Calculated properties

crystal, symmetry, case, functional, result, observed
β-NaFeO2-type MgN2Si, -, +1% biaxial strain in the (010) plane, GGA-PBEsol, lattice constant a 5.329 Å; lattice constant b 6.417 Å; lattice constant c 5.044 Å; density 3.096 g/cm³; mean distance to the nearest neighbour 1.832 Å; shortest distance from Mg to its first shell of neighbours 2.078 Å, "MgN2Si (Pna21): a = 5.272, b = 6.473, c = 4.986 Å (300 K, time-of-flight neutron powder diffraction, on the paper's own axes); unstrained MgN2Si (Pna21): density 3.12 g/cm³ (X-ray density, X-ray powder diffraction)"
CoFeNi, P2/m, -, GGA-PBE, lattice constant a 4.359 Å; lattice constant b 2.504 Å; lattice constant c 6.141 Å; density 8.596 g/cm³; mean distance to the nearest neighbour 2.489 Å; β of the conventional cell 90.06 °, -
CrVOF5, P1, -, PBE+U, lattice constant a 5.224 Å; lattice constant b 5.224 Å; lattice constant c 13.41 Å, -
GaSBr, Pmmn, -, PBE+D3(BJ), lattice constant a 3.542 Å; lattice constant b 5.052 Å; lattice constant c 7.668 Å; density 4.397 g/cm³; mean distance to the nearest neighbour 2.455 Å; shortest distance from S to its first shell of neighbours 2.404 Å, -
NbRu2Ta, P4/mmm, -, GGA-PBE, lattice constant a 3.065 Å; lattice constant c 6.855 Å; density 12.28 g/cm³; mean distance to the nearest neighbour 2.725 Å; shortest distance from Nb to its first shell of neighbours 2.844 Å; longest distance from Nb to its first shell of neighbours 3.065 Å, -
Ge7Ni16V6, Fm-3m, -, GGA-PBE, lattice constant a 11.29 Å, -
GaIn3Li4Se8, R3m, +0.5% biaxial strain in the (0001) plane, GGA-PBE, lattice constant a 8.409 Å; lattice constant c 20.77 Å; density 4.206 g/cm³; mean distance to the nearest neighbour 2.497 Å; shortest distance from Ga to its first shell of neighbours 2.330 Å; longest distance from Ga to its first shell of neighbours 2.580 Å, -
CeGd3O4, Amm2, at 10 GPa, GGA-PBE, lattice constant a 3.718 Å; lattice constant b 7.444 Å; lattice constant c 10.52 Å; density 7.710 g/cm³; mean distance to the nearest neighbour 2.271 Å; shortest distance from Ce to its first shell of neighbours 2.261 Å, -
BeFeNi2, P4/mmm, +0.75% biaxial strain in the (001) plane, GGA-PBE, lattice constant a 2.546 Å; lattice constant c 6.261 Å; density 7.457 g/cm³; mean distance to the nearest neighbour 2.324 Å; shortest distance from Fe to its first shell of neighbours 2.523 Å; longest distance from Fe to its first shell of neighbours 2.546 Å, -
HfSi, P63/mmc, -, GGA-PBE, lattice constant a 3.741 Å; lattice constant c 6.650 Å; density 8.511 g/cm³; mean distance to the nearest neighbour 2.726 Å; shortest distance from Hf to its first shell of neighbours 2.726 Å; longest distance from Hf to its first shell of neighbours 2.726 Å, HfSi (Pnma): density 10.28 g/cm³ (X-ray)
TiNb, P3m1, -, GGA-PBEsol, lattice constant a 2.865 Å; lattice constant c 14.58 Å; density 6.765 g/cm³; mean distance to the nearest neighbour 2.849 Å; shortest distance from Nb to another atom 2.865 Å, -
As2Ga4PSb, P-42m, -, GGA-PBE, lattice constant a 5.816 Å; lattice constant c 5.794 Å; density 4.927 g/cm³; mean distance to the nearest neighbour 2.478 Å; shortest distance from As to its first shell of neighbours 2.507 Å; longest distance from As to its first shell of neighbours 2.507 Å, -